DFT results

formula & symmetry & system & theory & remark & calculated band gap [eV] & measured \\
\hline
rhombohedral lead platinum fluoride (PbPtF6) & R-3, no. 148 & - & hybrid DFT (HSE06) & - & 4.06 & - \\
KVO3 & C2/m & - & r2SCAN+U & - & 3.39 & KVO3 (Pbcm): band gap = 3.1 eV (powder, 295 K, diffuse reflectance) \\
tetragonal AgClSrTe & P4/nmm, no. 129 & - & r2SCAN+rVV10 & - & 2.02 & - \\
ThPt2 & Imma & no spin & DFT (PBE) & - & 0.00 & ThPt2 (I4/mmm): band gap = 0 eV (metallic, no gap) \\
Pt2InPb2 & P63/mmc & - & DFT (r2SCAN) & - & 0.00 & - \\
Na2NiFeF7 & Imma & - & r2SCAN+U & - & 2.63 & - \\
monoclinic germanium arsenide & C2/m, no. 12 & - & hybrid DFT (HSE06) & - & 1.02 & band gap = 0.8 eV (monoclinic layered, single crystal, 77 K, scanning tunnelling spectroscopy) \\
SnSe2 & R-3m & - & hybrid DFT (HSE06) & - & 0.96 & SnSe2 (P-3m1): band gap = 1.03 eV \\
tetragonal AsOTh & P4/nmm, no. 129 & - & DFT (PBE) & - & 0.00 & - \\
rhombohedral BiCl2LuO2 & R3m, no. 160 & - & r2SCAN+rVV10 & - & 3.77 & - \\
trigonal barium palladium hydride (Ba2PdH4) & P3m1, no. 156 & - & r2SCANh & - & 0.89 & - \\
LaWN3 & Pnma & - & hybrid DFT (HSE06) & - & 0.00 & LaWN3 (R3c): band gap = 1.2 eV (powder) \\
RbY3Te5 & C2/m & - & hybrid DFT (HSE06) & - & 1.55 & - \\
DyPdPtIn & P4/nmm & - & DFT (PBE) & 4f levels left out & 0.00 & - \\
triclinic (C4H4N2)(I2) & P-1, no. 2 & - & r2SCAN+rVV10 & - & 2.30 & - \\
tetragonal AgPS4Zn & I-4, no. 82 & - & DFT (r2SCAN) & - & 2.79 & AgPS4Zn (Pna21): band gap = 2.76 eV (powder, optical gap) \\
Fe2TaIn & Fm-3m & no spin & DFT (r2SCAN) & - & 0.20 & - \\
rhombohedral CuF3 (copper(III) fluoride) & R-3c, no. 167 & - & hybrid DFT (HSE06) & - & 3.65 & - \\
rhombohedral As3Ba2FMn3 & R-3m, no. 166 & - & r2SCAN+rVV10 & - & 0.32 & - \\
monoclinic RhAs2 (rhodium diarsenide) & P21/c, no. 14 & - & DFT (PBE) & - & 0.23 & optical gap = 1.15 eV (300 K, direct) \\
Bi2Sc2Hf3S12 & C2/m & - & r2SCAN+rVV10 & - & 1.69 & - \\
monoclinic rhodium niobium iodide (RhNbI7) & C2/m, no. 12 & - & r2SCAN+rVV10 & - & 0.43 & - \\
Ho2CdS4 & Fd-3m & - & GW (G₀W₀@r2SCAN) & 4f levels left out & 2.70 & - \\
monoclinic lutetium zinc scandium telluride (LuZnScTe4) & C2/m, no. 12 & - & r2SCAN+rVV10 & - & 0.74 & - \\
trigonal BaNiO6Te & P312, no. 149 & - & r2SCAN+U & - & 1.89 & - \\
rhombohedral lutetium indium selenide (LuInSe2) & R-3m, no. 166 & - & hybrid DFT (HSE06) & - & 0.91 & - \\
Cs3Pb3Bi & Cm & - & DFT (r2SCAN) & - & 0.78 & - \\
rhombohedral sodium scandium titanium oxide (NaScTi2O6) & R3, no. 146 & - & DFT (r2SCAN) & - & 3.67 & - \\
hexagonal barium thorium fluoride (BaThF6) & P-6m2, no. 187 & - & hybrid DFT (HSE06) & - & 7.70 & - \\
monoclinic SrB4O7 (strontium tetraborate) & C2, no. 5 & - & DFT (PBE) & - & 7.07 & SrB4O7 (orthorhombic Pmn21): optical gap = 10.33 eV (optical absorption edge) \\
orthorhombic potassium silver bromide (KAgBr3) & Pnma, no. 62 & - & hybrid DFT (HSE06) & - & 0.00 & - \\
orthorhombic sodium lithium silver oxide (NaLi2AgO2) & Ibam, no. 72 & - & DFT (r2SCAN) & - & 1.80 & - \\